First-principles data

crystal & space group & experiment & method & E$_{form}$ [eV per atom] \\
\hline
Mg4Nb2O9 & P-3c1 & formation enthalpy = -4424 kJ/mol, or -3.057 eV/atom (powder, DSC heat of reaction of MgO with Nb2O5) & PBEsol & -2.86 \\